| Formula | Symmetry | System | experiment | Theory | Remark | Result |
|---|---|---|---|---|---|---|
| Ag₅Sn | P-62m | (0001) biaxial strain, ε = -1% | - | DFT (PBEsol) | - | DOS within ~0.2 eV of E_F 0.301 states/eV per atom; strain energy per atom 2.125 meV per atom; average in-plane stress (σ_xx + σ_yy)/2 (tensile > 0) -2.065 GPa |
| BaNi₂P₂ | I4/mmm | (001) biaxial strain, ε = +1.2% | - | DFT (r2SCAN) | - | DOS within ~0.2 eV of E_F 0.670 states/eV per atom; strain energy per atom 2.040 meV per atom; average in-plane stress (σ_xx + σ_yy)/2 (tensile > 0) 1.425 GPa |
| BNTa₄ | I-4m2 | - | - | DFT (r2SCAN) | - | DOS within ~0.2 eV of E_F 0.626 states/eV per atom; isotropically averaged Drude plasma energy 3.361 eV; in-plane Drude plasma frequency 3.714 eV; intraband plasma energy for polarisation parallel to the c axis 2.511 eV; ρ × λ (directional average) 14.58 10⁻¹⁶ Ω m²; ρλ figure of merit for basal-plane transport 11.61 10⁻¹⁶ Ω m² |
| Y₅Zn | P4/mmm | - | - | DFT (PBEsol) | - | DOS within ~0.2 eV of E_F 1.304 states/eV per atom; Hill shear modulus 27.91 GPa; Young's modulus (Voigt–Reuss–Hill average) 69.65 GPa; c11 82.28 GPa; c12 24.93 GPa; c13 33.03 GPa |
| Ir₃V | P6₃/mmc | - | - | DFT (PBEsol) | doubtful | DOS within ~0.2 eV of E_F 0.379 states/eV per atom |
| V4CrFe | P4/mmm | -1% biaxial strain in the (001) plane | - | hybrid DFT (HSE06) | - | DOS within ~0.2 eV of E_F 0.415 states/eV per atom; strain energy per atom 3.765 meV per atom; average in-plane stress (σ_xx + σ_yy)/2 (tensile > 0) -5.100 GPa |
| LaPdCu2 | R3m | - | - | BLYP | - | DOS within ~0.2 eV of E_F 0.499 states/eV per atom; mean Fermi speed 4.428 10⁵ m/s |
| NaCl-type GaTe | - | - | - | MS2 | - | DOS within ~0.2 eV of E_F 0.375 states/eV per atom; mean Fermi speed 12.07 10⁵ m/s |
| AuBaGa₃ | I4mm | - | - | hybrid DFT (HSE06) | - | DOS within ~0.2 eV of E_F 0.354 states/eV per atom; Hill shear modulus 28.75 GPa; Young's modulus (Voigt–Reuss–Hill average) 74.18 GPa; c11 98.80 GPa; c12 22.96 GPa; c13 50.89 GPa |
| CoSi | Pnma | - | - | TPSS | - | DOS within ~0.2 eV of E_F 0.529 states/eV per atom |
| In₅LuRu | P4/mmm | - | - | HISS+SOC | - | DOS within ~0.2 eV of E_F 0.296 states/eV per atom |
| Y4Au3Li | P4/mmm | - | - | DFT (LDA) | - | DOS within ~0.2 eV of E_F 0.702 states/eV per atom |
| Au₂Mn | I4/mmm | using the TiAu₂ cell parameters | unstrained Au2Mn (I4/mmm): ordered moment 3.6 μB (powder, for Mn, 0 K, neutron diffraction) | vdW-DF-cx | - | DOS within ~0.2 eV of E_F 0.330 states/eV per atom; mean Fermi speed 7.839 10⁵ m/s; spin polarization near the Fermi level -7.45 %; largest on-site spin moment 3.875 μ_B |
| D022 TaPd3 | I4/mmm | +1.2% uniaxial strain along [100] | - | r2SCAN+SOC | - | DOS within ~0.2 eV of E_F 0.339 states/eV per atom; mean Fermi speed 5.495 10⁵ m/s; strain energy per atom 1.073 meV per atom; uniaxial stress (+ tensile, − compressive) 1.875 GPa |
| BiTeYb₂ | R-3m | - | - | PBEsol+SOC | - | DOS within ~0.2 eV of E_F 0.486 states/eV per atom |
| CuHfNiRh | Pmmm | +1.6% equibiaxial strain in (001), other strain components zero | - | hybrid DFT (HSE06) | - | DOS within ~0.2 eV of E_F 0.227 states/eV per atom; mean Fermi speed 3.552 10⁵ m/s; strain energy per atom 9.231 meV per atom; average in-plane stress (σ_xx + σ_yy)/2 (tensile > 0) 6.454 GPa |
| rock-salt InP | Fm-3m | -1.5% uniaxial strain along [111] | - | DFT (LDA) | - | DOS within ~0.2 eV of E_F 0.545 states/eV per atom; mean Fermi speed 7.536 10⁵ m/s; strain energy per atom 1.343 meV per atom; uniaxial stress (+ tensile, − compressive) -1.444 GPa |
| TiRh2 | P63/mmc | - | - | r2SCAN+rVV10 | - | DOS within ~0.2 eV of E_F 0.556 states/eV per atom |
| CoLa₂NiRh₂ | C2/m | +0.8% axial strain in the [010] direction | - | DFT (r2SCAN) | - | DOS within ~0.2 eV of E_F 0.712 states/eV per atom; strain energy per atom 0.328 meV per atom; uniaxial stress (+ tensile, − compressive) 0.828 GPa |
| BaCuZnGa | R3m | - | - | TM | - | DOS within ~0.2 eV of E_F 0.622 states/eV per atom; mean Fermi speed 4.403 10⁵ m/s |
| Ti4Cu3Hg | I4/mmm | - | - | BEEF-vdW | - | DOS within ~0.2 eV of E_F 1.257 states/eV per atom |
| C₄LaY | Cmmm | - | - | hybrid DFT (HSE06) | - | DOS within ~0.2 eV of E_F 0.249 states/eV per atom |
| P₂Sc₃Se | Immm | using the Sc₃As₂Se cell parameters | - | AM05 | - | DOS within ~0.2 eV of E_F 0.316 states/eV per atom |
| NbPdS₂ | R-3m | - | - | DFT (PBEsol) | - | DOS within ~0.2 eV of E_F 0.300 states/eV per atom; mean Fermi speed 4.996 10⁵ m/s; Hill shear modulus 51.35 GPa; Young's modulus (Voigt–Reuss–Hill average) 135.4 GPa; c11 173.6 GPa; c12 48.59 GPa |